First-principles data

crystal	symmetry	system	method	result	expt.
C11b TaNi₂	-	-	PET-OMat-S (machine-learned potential)	average volume per atom 13.2 Å3/atom	volume 13.23 Å³/atom (diffraction)
In₂AlP₂As	P3m1, #156	-	r2SCAN	stiffness matrix element C33 140.2 GPa; stiffness matrix element C44 32.47 GPa; ν (Hill average) 0.279; empirically estimated Vickers hardness 5.522 GPa; isotropic aggregate V_P 5.204 km/s; shear sound speed (polycrystalline) 2.882 km/s	-
SiGe	R-3m	+0.5% biaxial strain in the (0001) plane	PBEsol	ε_⊥ (normal to the (0001) plane) -0.211 %	-
Tl₄MnFe₃O₈	C2/m, #12	-	PBE+U	average volume per atom 14.9 Å3/atom	-
ordered ZnSe₀.₅Te₀.₅	P3m1, #156	-	PBE+U	directional harmonic mean hole mass ⟨1/m_h*⟩⁻¹ 0.243 m_0	-
ordered Hf₀.₂₅Zr₀.₇₅N	Pm3̄m, #221	-	PBE	electronic density of states near the Fermi level (within about 0.2 eV) 0.328 states/eV per atom	-
TiMo2N3	P-6m2	-	PBEsol	electronic density of states near the Fermi level (within about 0.4 eV) 0.444 states/eV per atom	-
LaRh₃Ga₂	P6/mmm, #191	+1% equibiaxial strain in (0001)	PBEsol	average volume per atom 17.3 Å3/atom	-